Calculated properties

When Mg$_{2}$SiGeAs$_{4}$ (space group I-4, #82) is calculated with PBEsol (remark: doubtful), the static dielectric constant is 13.
When Rb$_{5}$CuSbAs (space group R3m, #160) is calculated with PBEsol, the hole mass (harmonic mean over directions) is 1.103 m_e, the shear modulus (Hill average) is 5.56 GPa, the Young's modulus (Hill average) is 14.96 GPa, the elastic constant C11 is 29.15 GPa and the elastic constant C12 is 13.86 GPa.
When K$_{2}$Na$_{2}$SSe (space group P4mm, #99) is calculated with vdW-DF-cx, the volume is 28 Å³ per atom.
When hexagonal Sc$_{3}$In is calculated with r²SCAN+SOC, the volume is 23 Å³ per atom. Experimentally, Sc3In (P63/mmc) has a volume of 23.13 Å³/atom (diffraction).
We ran PET-OMAD-S (machine-learned potential) on MgY$_{3}$N (space group Pm-3m, #221) (+3% biaxial strain in the (001) plane) and found that its energy relative to the unstrained cell is 16.29 meV/atom and its mean in-plane stress, positive in tension is 3.720 GPa.
We ran PBEsol on In4GaPSb4 (space group R3m) and found that its bulk modulus is 47 GPa.
We ran PBEsol on Ba$_{2}$AuCu (space group Amm2, #38) and found that its volume is 31 Å³ per atom.
When BaCa$_{2}$Se$_{2}$S (space group Imm2, #44) is calculated with r²SCAN+SOC, the volume is 29 Å³ per atom.
We ran AM05 on HfZr$_{2}$PbO$_{8}$ (space group I-42m, #121) and found that its electron effective mass is 0.75 electron masses.
We ran rev-vdW-DF2 on CdPbSnS$_{3}$ (space group Pmn2$_{1}$, #31) and found that its energy of mixing from Pb2SnS3 and Cd2SnS3 in the Pmmn structure is 6.591 meV/atom.
When Ti$_{2}$GaN (space group R-3m, #166) (+0.75% shear strain between [1-100] and [0001]) is calculated with r²SCAN, the mean distance to the nearest neighbour is 2.249 Å, the shortest distance from N to its first shell of neighbours is 2.076 Å and the longest distance from N to its first shell of neighbours is 2.081 Å.
When ZnAl$_{2}$SiN$_{4}$ (space group Pm, #6) is calculated with HSE06, the mean distance from the Si site to its 4 nearest neighbours is 1.774 Å.
We ran optB88-vdW on Y$_{2}$BiO$_{2}$ (space group I4/mmm, #139) and found that its density of states within about 0.2 eV of the Fermi level is 0.128 states/eV per atom.
We ran LMBJ on SrAl$_{2}$C$_{2}$ (space group P-3m1, #164) (+2.4% biaxial strain in the (0001) plane, other dimensions held) and found that its calculated smallest direct gap is 2.065 eV.
We ran r²SCAN on NbNi$_{2}$ (space group P6/mmm, #191) and found that its formation energy is -0.1 eV per atom.
We ran PBEsol on Ca2SeTe (space group P4/mmm) and found that its lowest optical phonon at the zone centre (negative if imaginary) is 64.51 cm⁻¹, its mean lattice thermal conductivity at 300 K is 7.016 W/(m K), its lattice thermal conductivity across the c axis at 300 K is 7.407 W/(m K), its lattice thermal conductivity along the c axis at 300 K is 6.235 W/(m K) and its mean lattice thermal conductivity at 300 K with a single isotope of each element is 7.277 W/(m K).
When Sc$_{4}$Rh$_{4}$Te$_{3}$S (space group P-43m, #215) is calculated with r²SCAN, the density is 7.025 g/cm³, the mean distance to the nearest neighbour is 2.668 Å, the lattice constant a is 6.196 Å, the mean distance from Te to its 4 nearest neighbours is 2.698 Å and the mean distance from S to its 4 nearest neighbours is 2.638 Å.
When MgThI$_{2}$Br$_{4}$ (space group C2/m, #12) is calculated with LDA, the formation energy is -1.7 eV per atom.
When IBrCl$_{2}$ (space group P-1, #2) (at 8 GPa) is calculated with HSE06+D3, the calculated band gap is 2.1 eV.
When TiTaGe$_{2}$ (space group Pmmm, #47) is calculated with PET-OMAD-S (machine-learned potential), the formation energy is -0.3 eV per atom.
When V$_{4}$Au$_{2}$CN (space group P-3m1, #164) is calculated with r²SCAN+SOC, the formation energy is -0.6 eV per atom.
We ran HSE06 on Ag2Zn2AlInSe6 (space group P1) and found that its hole mass (harmonic mean over directions) is 0.850 m_e and its energy of mixing from AgZnInSe3 and AgZnAlSe3 in the Cm structure is 1.432 meV/atom.
We ran B3PW91 on K2NiF4-type Ca2SiO4 (space group I4/mmm) (+0.8% uniaxial strain along [110]) and found that its calculated band gap is 6.4 eV.
When Na$_{2}$PtI$_{6}$ (space group R-3, #148) (+3% uniaxial strain along [11-20], other dimensions held) is calculated with r²SCAN+D3(BJ), the mean distance to the nearest neighbour is 2.810 Å, the shortest distance from Na to its first shell of neighbours is 3.182 Å and the longest distance from Na to its first shell of neighbours is 3.258 Å.
We ran RPA@r²SCAN on RbTlTeSe$_{4}$ (space group Cm, #8) and found that its formation energy is -0.5 eV per atom.
We ran PBEsol on MgAl$_{2}$TiO$_{6}$ (space group R3, #146) (-1.2% uniaxial strain along [0001]) and found that its energy relative to the unstrained cell is 1.252 meV/atom and its uniaxial stress, positive in tension is -3.588 GPa.
We ran LDA on K2Sn2PSb (space group P3m1) (on the lattice of Rb2Sn2PSb) (remark: doubtful: the gap is so narrow that the bands may be crossed or inverted) and found that its calculated band gap is 0.1 eV.
We ran PBEsol on Ag$_{2}$BiAsO$_{6}$ (space group C2, #5) (+2.4% uniaxial strain along [100], other dimensions held) (remark: without LO-TO splitting) and found that its highest zone-center phonon is 599 cm⁻¹.
When BaAu$_{3}$Ag$_{2}$ (space group P6/mmm, #191) is calculated with LDA, the density of states within about 0.2 eV of the Fermi level is 0.506 states/eV per atom.
When Ge$_{2}$Si$_{5}$C (space group Cmm2, #35) is calculated with r²SCAN, the density is 3.434 g/cm³, the mean distance to the nearest neighbour is 2.155 Å, the lattice constant a is 7.388 Å, the lattice constant b is 7.435 Å, the lattice constant c is 5.241 Å and the mean distance from the Ge site to its 4 nearest neighbours is 2.302 Å.
We ran r²SCAN on Al$_{3}$PAsSb (space group Cm, #8) (+4.5% shear strain between [010] and [001]) (remark: without LO-TO splitting) and found that its highest zone-center phonon is 420 cm⁻¹.
When HfZrVN$_{2}$ (space group R3m, #160) is calculated with PBEsol, the resistivity times mean free path, ρλ (in the basal plane) is 17.98 10⁻¹⁶ Ω m², the resistivity times mean free path, ρλ (along c) is 8.837 10⁻¹⁶ Ω m², the Poisson's ratio (Hill average) is 0.262, the longitudinal speed of sound in a polycrystal is 6.559 km/s, the transverse speed of sound in a polycrystal is 3.723 km/s and the elastic Debye temperature is 532.7 K.